K$_{2}$AgVS$_{4}$ (space group Fddd, No. 70) was studied in GGA-PBE, where its calculated band gap equals 1.31 eV.
zinc-blende GaP (space group F-43m) was studied in PBE0, where its a-axis length equals 5.462 angstrom. As measured, GaP (F-43m) has a = 5.45 Å (zinc blende).